Computed values

GGA-PBE gives rhombohedral Fe2Co4PbSi (R-3m) a volume per atom of 12.7 Å^3/atom.

HSEsol gives AgH2N (P42/ncm) a calculated E_gap of 0.64 eV.

vdW-DF gives orthorhombic Sn2S3Se (Imm2) (uniaxial strain ∥ [100]: +2.4%) (remark: doubtful) a hole effective mass (harmonic mean over directions) of 1.431 m0.

r²SCAN gives Cu2NiIn (F-43m) (at 10 GPa) a density of states within about 0.2 eV of the Fermi energy of 0.375 states/eV per atom and an average v_F of 9.023 10⁵ m/s.

PBE+D3(BJ) predicts that trigonal In4Te2SeS (P3m1) (-1% (0001) biaxial strain) has a volume per atom of 30.7 Å^3/atom.

GGA-PBEsol predicts that monoclinic Cs2HgCl4 (caesium tetrachloromercurate) (P21) (+0.8% (010) biaxial strain) has a strain energy per atom of 0.154 meV/atom and a half-trace of the in-plane stress tensor (compression negative) of 0.152 GPa.

GGA-PBE predicts that TiCrSe2 (P-3m1) (on the lattice of TiMoSe2) has a density of states within about 0.2 eV of the Fermi energy of 0.884 states/eV per atom, an average v_F of 2.508 10⁵ m/s, a spin polarization P close to the Fermi level of -10.60 % and a highest spin moment of any atom of 2.947 Bohr magnetons.

GGA-PBE gives AlB2-type TaB2 (P6/mmm) a density of states within about 0.2 eV of the Fermi energy of 0.342 states/eV per atom, an average v_F of 8.579 10⁵ m/s, an isotropically averaged Drude plasma energy of 9.024 eV, an in-plane Drude plasma frequency of 8.916 eV, a Drude plasma energy ħω_p along the c axis of 9.236 eV and a ρ × λ (directional average) of 5.817 10⁻¹⁶ Ω m².

GGA-PBE predicts that WC-type tungsten mononitride (+1.6% (0001) biaxial strain, out-of-plane dimension fixed) has a calculated E_gap of 0.00 eV.

GGA-PBE gives cubic Zr6Fe7Zn16 (Fm-3m) a volume per atom of 15.4 Å^3/atom.

As measured, RhTe2 (Pa-3) has a volume of 22.27 Å³/atom (diffraction). MACE-MPA-0 (machine-learned potential) gives 1T-RhTe2 (P-3m1) a volume per atom of 25.3 Å^3/atom.

MACE-MPA-0 (machine-learned potential) predicts that tetragonal HfZr2Se6 (I4/mmm) (remark: without LO-TO splitting) has a highest optical phonon frequency at Γ of 174 cm-1.

PET-MAD-S 1.6 (machine-learned potential) predicts that monoclinic InGaAl2P4 (Pm) (shear strain of +4.5% between the [001] and [100] directions) has a strain energy per atom of 5.133 meV/atom and a τ of 1.647 GPa.

In experiments on unstrained SiC (15R, R3m), the electron mass is 1 m_e. WC predicts that 15R-carborundum (uniaxial strain ∥ [0001]: -0.5%) has an average electron effective mass of 0.35 m0.

GGA-PBEsol gives orthorhombic ZnIn2S4 (zinc thioindate) (Aem2) a ΔE relative to the I-4 configuration of 11.04 meV/atom.

LDA gives HfW3C2 (P63/mmc) a calculated E_gap of 0.00 eV.